Formula, Space group, Functional, Atomic volume [Å3/atom], lab value
HfTi2SiO8, Cmmm, DFT-r2SCAN, 10.2, -
HgZnTe2, Pna21, DFT-PBEsol, 31.0, -
intermetallic ScAgZn2, F-43m, DFT-PBEsol, 16.2, -
Hf2PtPdGe2, Cm, DFT-r2SCAN, 19.0, -
InGa5Al2P2As6, Fmm2, DFT-r2SCAN, 22.8, -
Cu2SiTe3, Cm, MACE-MPA-0 (machine-learned potential), 26.8, -
strontium nickel copper silicide (SrNiCuSi), R3m, DFT-PBEsol, 18.5, -
intermetallic RuCo2Rh3Al6, Pmm2, HISS, 12.3, -
Ag6GeSO8, I41/amd, DFT-r2SCAN, 13.9, volume = 14.42 Å³/atom (diffraction)
Ag2Cu2In, R-3m, DFT-PBEsol, 16.0, -
intermetallic Pd2NiSn4, R-3m, DFT-PBEsol, 19.9, -
intermetallic CaCu4Al8, I4/mmm, MACE-MPA-0 (machine-learned potential), 15.6, -